{"compound": "Pd2B", "space_group": "Pnnm", "system": "+1% uniaxial strain along [001]", "method": "DFT-HSE06", "calculated band gap [eV]": 0.00}
{"compound": "2H-tungsten diselenide", "space_group": "P6_3/mmc", "method": "r²SCANh", "calculated band gap [eV]": 1.56, "observed": "band gap = 1.23 eV"}
{"compound": "Al6Ti2Zr", "space_group": "P6/mmm", "method": "DFT-PBEsol", "calculated band gap [eV]": 0.00}
{"compound": "Br4S4TiZr", "space_group": "C2", "method": "r²SCANh", "calculated band gap [eV]": 1.97}
{"compound": "Ba2O6RuSc", "space_group": "Fm-3m", "method": "MGGAC", "remark": "not the ground state", "calculated band gap [eV]": 0.85}
{"compound": "Cu2InLaO4", "space_group": "P-3m1", "system": "in the unit cell of LaYCu2O4", "method": "r²SCAN+rVV10", "calculated band gap [eV]": 0.50}
{"compound": "sphalerite-type cadmium telluride", "method": "B3PW91", "calculated band gap [eV]": 1.75, "observed": "band gap = 1.4 eV (p-type electrode)"}
{"compound": "BMgNi3", "space_group": "Pm-3m", "method": "BLYP", "calculated band gap [eV]": 0.00}
{"compound": "Heusler Co2SnTi", "method": "MS2", "calculated band gap [eV]": 0.00}
{"compound": "NbNiAl2", "space_group": "Pmmn", "system": "on the lattice of NbNiCu2", "method": "r²SCAN+rVV10", "calculated band gap [eV]": 0.00}
{"compound": "InAl3N2As2", "space_group": "P3m1", "system": "at 20 GPa", "method": "DFT-HSE06", "calculated band gap [eV]": 0.00}
{"compound": "GeSc2STe3", "space_group": "R3m", "system": "+0.5% biaxial strain in the (0001) plane", "method": "DFT-HSE06", "calculated band gap [eV]": 0.00}
{"compound": "Br6Mo", "space_group": "R-3", "system": "under 4 GPa", "method": "sX-LDA", "remark": "doubtful: the gap is so narrow that the bands may be crossed or inverted", "calculated band gap [eV]": 0.14}
{"compound": "MgPtTiZn", "space_group": "F-43m", "method": "DFT (LDA)", "calculated band gap [eV]": 0.00}
{"compound": "c-boron arsenide", "method": "DFT (LDA)", "calculated band gap [eV]": 1.11, "observed": "band gap = 1.82 eV (cubic (zinc blende), single crystal, 300 K, UV-visible absorption)"}
{"compound": "beta-Y2Si2O7", "space_group": "C2/m", "method": "HISS", "calculated band gap [eV]": 7.49}
{"compound": "AgAuBaMg2", "space_group": "Fmm2", "method": "SCAN+rVV10", "calculated band gap [eV]": 0.00}
{"compound": "Cs2AgCl7", "space_group": "I4/mmm", "system": "+1.6% uniaxial strain along [001]", "method": "DFT-HSE06", "calculated band gap [eV]": 1.84}
{"compound": "Ti3IrRh2", "space_group": "P4/mmm", "method": "HISS", "calculated band gap [eV]": 0.00}
{"compound": "Hf3Sn", "space_group": "Pm-3n", "method": "HSEsol", "calculated band gap [eV]": 0.00}
{"compound": "Cd2Mg3Se6Zn", "space_group": "P-4m2", "method": "DFT-HSE06", "calculated band gap [eV]": 2.56}
{"compound": "In3AlN3P", "space_group": "P3m1", "method": "HISS", "calculated band gap [eV]": 0.28}
{"compound": "AlAs2B2P", "space_group": "Imm2", "system": "-1% strain applied along the [010] axis", "method": "evGW0@r²SCAN", "calculated band gap [eV]": 1.33}
{"compound": "B2GaInSb4", "space_group": "Amm2", "method": "DFT-HSE06", "calculated band gap [eV]": 0.00}